[HSE06+BSE] AgLaO₂ (No. 194): 589 nm refractive index with excitonic contributions included = 2.377
[HSE06+BSE] ordered Sn₀.₂₅Si₀.₇₅O₂ (No. 47), keeping the GeSi₃O₈ lattice: 589 nm refractive index with excitonic contributions included = 1.845
[HSE06+BSE] GaAl₂N₃ (No. 119), uniaxial [100] strain of +1.6%: 589 nm refractive index with excitonic contributions included = 2.289; vs measured: GaAl2N3 (alloy, P63mc): refractive index 2.176 (film, in the basal plane, prism coupling at 632.8 nm)
[G0W0+BSE] KNaBa2Br6 (R3), +1.5% biaxial strain in the (0001) plane, other dimensions held: 589 nm refractive index with excitonic contributions included = 1.727
[HSE06+BSE] Ca2MgTe3 (P-3m1): 589 nm refractive index with excitonic contributions included = 2.968
[G0W0+BSE] BiNbO₄ (No. 13): 589 nm refractive index with excitonic contributions included = 2.625
[HSE06+BSE] ordered LiIn₀.₅Ga₀.₅O₂ (No. 82), pressure: 12 GPa: 589 nm refractive index with excitonic contributions included = 1.961
[HSE06+BSE] Ca₄ZnO₅ (No. 79), [001]–[110] shear strain: +1.8%: 589 nm refractive index with excitonic contributions included = 2.047
[HSE06+BSE] SrZnOS (No. 186), keeping the BaZnOS lattice: 589 nm refractive index with excitonic contributions included = 2.428
[G0W0+BSE] spinel MgIn2O4 (Fd-3m): 589 nm refractive index with excitonic contributions included = 1.996
[HSE06+BSE] CaSc₂SnO₆ (No. 146): 589 nm refractive index with excitonic contributions included = 2.117
[HSE06+BSE] ZrO2 (P42/nmc), -2% uniaxial strain along [001]: 589 nm refractive index with excitonic contributions included = 2.343; vs measured: ZrO2 (tetragonal, P42/nmc): refractive index 2.05 (film, visible region, approximate)
[HSE06+BSE] ZnAl₂O₄ spinel (No. 227), (001) plane strained biaxially by -1%: 589 nm refractive index with excitonic contributions included = 1.830; vs measured: unstrained ZnAl2O4 (spinel, Fd-3m): refractive index 1.805 (at 589 nm)
[HSE06+BSE] CsRb2At3 (P-3m1), +0.5% biaxial strain in the (0001) plane: 589 nm refractive index with excitonic contributions included = 2.054
[G0W0+BSE] cubic BaZrO₃ (No. 221), uniaxial [001] strain of -1%: 589 nm refractive index with excitonic contributions included = 2.239
[HSE06+BSE] alpha-Ga₂O₃: 589 nm refractive index with excitonic contributions included = 2.126; vs measured: Ga2O3 (R-3c): refractive index 2.01 (film, 269 nm, at 633 nm, spectroscopic ellipsometry)
[HSE06+BSE] rock-salt CaO: 589 nm refractive index with excitonic contributions included = 2.067; vs measured: refractive index 1.838 (cubic, at 589 nm, 298 K)
[HSE06+BSE] LiGaS2 (I-42d): 589 nm refractive index with excitonic contributions included = 2.369
[HSE06+BSE] ordered Sc₀.₅Ga₀.₅N (No. 160): 589 nm refractive index with excitonic contributions included = 2.579
[G0W0+BSE] BaGeAs₂O₈ (No. 12), (001)-plane biaxial strain: -3%, cell clamped out of plane: 589 nm refractive index with excitonic contributions included = 1.814
[HSE06+BSE] ScInAl2N4 (C2/m): 589 nm refractive index with excitonic contributions included = 2.677
[G0W0+BSE] ordered Mg₀.₅Hg₀.₅O (No. 166), pressure: 16 GPa: 589 nm refractive index with excitonic contributions included = 2.653
[HSE06+BSE] ZnSiO₃ (No. 38): 589 nm refractive index with excitonic contributions included = 1.709; vs measured: ZnSiO3 (amorphous): refractive index 1.65 (at 589 nm)
[HSE06+BSE] AcScSO₆ (No. 149): 589 nm refractive index with excitonic contributions included = 1.970